magnesium metasilicate (MgSiO3) [R32], 2 GPa by r2SCAN meta-GGA => volume 8.6 Å³ per atom [lab value: MgSiO3 (Pbca) at ambient pressure: volume 10.41 Å³/atom (diffraction)]